Calculated properties

Formula & Symmetry & System & lab value & Method & Remark & Result \\
\hline
CdZn$_3$Au$_4$La$_2$ & #21 & - & - & r²SCAN+D3(BJ)-ATM & - & E$_f$ -0.6 eV atom⁻¹ \\
Cs$_4$FrHBr$_4$ & #87 & - & - & r²SCAN & - & calculated band gap E$_g$ 3.3 eV \\
molybdenum mononitride & #194 & biaxially strained by -1.2% in the (10$\bar{1}$0) plane & unstrained MoN (P63mc): volume 10.01 Å³/atom (diffraction) & GGA-PBEsol & - & atomic volume 10 A^3/atom \\
In$_2$GeBr$_2$I$_2$ & #12 & - & - & DD-RSH-CAM & - & calculated direct gap E$_g$,dir 1.718 eV \\
InAl$_4$As$_4$Bi & #160 & - & - & r²SCAN & - & calculated density 4.734 g/cc; ⟨d$_{NN}$⟩ 2.503 Å; length of lattice vector a 4.166 Å; c-axis length 51.20 Å; mean Bi-site bond distance (CN = 4) 2.664 Å \\
YPdGa2 & R-3m & - & - & vdW-DF3-opt1 & - & atomic volume 19 A^3/atom \\
tetrabromosilane & #121 & - & - & HSE06+D3 & without LO-TO splitting & highest-frequency Γ mode without LO–TO splitting 478 cm⁻¹ \\
KNa2VSe4 & I-42m & - & - & r²SCAN+D3(BJ) & - & harmonic mean of the directional hole effective masses 0.985 m₀ \\